Q: What does r²SCAN give for BaCu<sub>3</sub>O<sub>4</sub> (space group Cmmm) (+2.25% [001] uniaxial strain)?
A: The volume is 15.2 Å3/atom.
In the lab, unstrained BaCu3O4 (Cmmm) shows a volume of 14.80 Å³/atom (diffraction).

Q: What does HSE06+D3 give for POI3 (space group Pmn21) (+1.5% uniaxial strain along [001], other dimensions held)?
A: The mean nearest-neighbour distance is 2.036 Å, the d<sub>min</sub>(I–first shell) is 2.410 Å and the distance from iodine to the furthest atom in its first coordination sphere is 2.908 Å.